(11-20)-oriented delafossite CuInO2 surface, 6.7 Å thick film by PBE => electron affinity 4.5 eV
Ge2CO2 in I-4m2, sheet, 2 layers by PBE+D3(BJ) => electron affinity 5.9 eV
(11-20)-oriented wurtzite AlN surface, 6.3 Å thick film by vdW-DF-C09 => electron affinity 3.2 eV; vs observed: AlN (wurtzite, P63mc): electron affinity = 1.9 eV (298 K)
(1 0 0)-oriented MgHg2Zn3O6 surface in C2, 15.2 Å thick film by PBE => electron affinity 5.3 eV
BiSbSe2Te in R3m, free-standing 2D crystal, 1L nanosheet by r2SCAN+rVV10 => electron affinity 4.7 eV
sinoite (Si2N2O), (1 1 0) face, 4.7 Å thick film by PBEsol => electron affinity 3.4 eV
(11-20)-oriented wurtzite AlAs surface, 16.0 Å thick film by PBEsol => electron affinity 3.9 eV; vs observed: AlAs (F-43m): electron affinity = 3.5 eV (approximate value)
β-InSe, free-standing 2D crystal, 1L nanosheet by r2SCAN+D3(BJ) => electron affinity 4.3 eV; vs observed: InSe (layered, R3m): electron affinity = 4.45 eV (few layers)
In3PAsSb in Imm2, (010) surface, 10.9 Å film by HSE06 => electron affinity 3.8 eV
roquesite (CuInS2), (1 1 0) face, 5.8 Å thick film by PBEsol => electron affinity 4.3 eV; vs observed: CuInS2 (chalcopyrite, I-42d): electron affinity = 4.04 eV
(0 1 0)-oriented Hg2SeTe surface in Pmc2_1, 7.7 Å thick film by PBEsol => electron affinity 4.5 eV
InGaSe2 in P3m1, free-standing 2D crystal, number of layers: 4 by HSE06 (remark: doubtful) => electron affinity 4.6 eV
Sb2SSeTe, neutral point defect Va_Te (3-fold site) in a sheet, 20-site supercell by PBE0@PBE (remark: doubtful) => electron affinity 4.0 eV
HfSSe in C2/m, free-standing 2D crystal, number of layers: 2 by r2SCAN+D3(BJ) => electron affinity 5.0 eV
(11-20)-oriented Sn3Ge2Si surface in P3m1, hydrogen-terminated film, 6.4 Å thick by PBEsol => electron affinity 3.7 eV
Bi4Sb4Se7STe4, free-standing 2D crystal by r2SCAN (remark: doubtful) => electron affinity 4.7 eV
(0 1 0)-oriented beta-TaNO surface in P2_1/c, 7.5 Å thick film by BLYP => electron affinity 2.1 eV
orthorhombic ZnSiN2 in Pna21, (100) surface, 5.2 Å film by PBE => electron affinity 3.2 eV
(0 0 1)-oriented β-InGaO3 surface, 17.7 Å thick film by r2SCAN => electron affinity 5.6 eV
NaNbSeS in P-6m2, (11-20) surface, 8.5 Å film by HSEsol => electron affinity 3.6 eV
AlB5N6 in Cm, free-standing 2D crystal, number of layers: 2 by HSE06@PBE (remark: doubtful) => electron affinity 2.3 eV
(11-20)-oriented GaBSb2 surface in R3m, 4.0 Å thick film by WC => electron affinity 3.9 eV
CdI2-type HfS2, free-standing 2D crystal, number of layers: 3 by PBE+D3(BJ) => electron affinity 5.2 eV
(1 1 0)-oriented zinc-blende SiGe surface, hydrogen-terminated film, 9.9 Å thick by PBEsol => electron affinity 3.5 eV